Simulation summary

NaCuS in No. 129, biaxially strained by +3% in the (001) plane
functional: GW (G₀W₀@PBEsol)
computed band gap: 0.86 eV

TaWGe₂Si₂ in No. 5
functional: RPBE
computed band gap: 0.00 eV

HfTaCN in No. 123
functional: r2SCAN
computed band gap: 0.00 eV

Al₂PAs in No. 160, uniaxial strain ∥ [0001]: -1.5%
functional: GW (G₀W₀@PBE)
computed band gap: 2.05 eV

RbMnSb in No. 129, biaxially strained by +3% in the (001) plane
functional: PBE0
computed band gap: 2.41 eV

A-type lanthanum oxide
functional: PBEsol
computed band gap: 3.78 eV
expt.: band gap 5.8 eV (hexagonal)

2H-copper indium oxide, biaxially strained by +1.6% in the (112̄0) plane
functional: PBEsol
computed band gap: 0.00 eV

ZrSnSSe₃, free-standing 2D crystal, uniaxial strain of +3.6% parallel to the shortest primitive vector, no Poisson relaxation
functional: HSE03
remark: doubtful: so small a gap may close between the k-points
computed band gap: 0.08 eV

In₄GaAsSb₄ in No. 8
functional: LDA
computed band gap: 0.00 eV

InGa2AlO6 in R3, -1% biaxial strain in the (0001) plane
functional: r2SCAN+D3(BJ)
computed band gap: 3.20 eV

Y₂PdInSn₄ in No. 123, uniaxial strain ∥ [110]: -1.5%
functional: PBEsol
computed band gap: 0.00 eV

ScCu₂GaO₄ in No. 12
functional: PBEsol
computed band gap: 1.35 eV

SrCaTi₂O₆ in No. 123
functional: PBE+U
computed band gap: 2.25 eV

cadmium fluoride, free-standing 2D crystal
functional: r2SCAN
computed band gap: 4.57 eV

Ru₂GeSi in No. 123, biaxially strained by +2% in the (110) plane
functional: r2SCAN
computed band gap: 0.00 eV
expt.: unstrained RuSi0.5Ge0.5 (alloy, P213): band gap 0.2 eV (electrical transport)

In4P3As in Cm
functional: HSE06@PBE
computed band gap: 1.02 eV

LuBa2Cu3O6 in P4/mmm, +2.4% uniaxial strain along [001]
functional: SCAN
computed band gap: 0.00 eV

LaYAl2O6 in P4/mmm, +1.6% uniaxial strain along [001]
functional: PBEsol
computed band gap: 2.87 eV

Pb₃ZrTi₂O₉ in No. 25, +3% biaxial strain in (100), no Poisson relaxation
functional: optB88-vdW
computed band gap: 2.01 eV

V₄CN₃ in No. 221
functional: TPSS
computed band gap: 0.00 eV

strontium hafnate in No. 221, with the lattice vectors of SrTiO₃
functional: r2SCAN0
computed band gap: 6.70 eV
expt.: unstrained SrHfO3 (cubic perovskite, Pm-3m): band gap 6.1 eV

GaSc₅N₆ in No. 187, uniaxial strain ∥ [0001]: +3%
functional: GW (G₀W₀@PBEsol)
computed band gap: 2.16 eV

TiSiO4 in R-3m
functional: PBEsol
computed band gap: 3.23 eV

TaNbP₂ in No. 44, -3% biaxial strain in (010), no Poisson relaxation
functional: HSEsol
computed band gap: 0.00 eV